SCAN run on L12 TiRh3 finished: computed band gap = 0.00 eV [expt.: band gap = 0 eV (a metal, no gap)]
HSE06 run on orthorhombic PdAgO2 in Pmmm, (001) biaxial strain, ε = -2% finished: computed band gap = 0.00 eV
BLYP run on perovskite KTaO3, under +3.6% shear between [001] and [110] finished: computed band gap = 1.91 eV [expt.: unstrained KTaO3 (Pm-3m): band gap = 3.6 eV (powder, diffuse reflectance absorption spectroscopy)]
HSE06 run on tetragonal Ta3Co in P4/mmm finished: computed band gap = 0.00 eV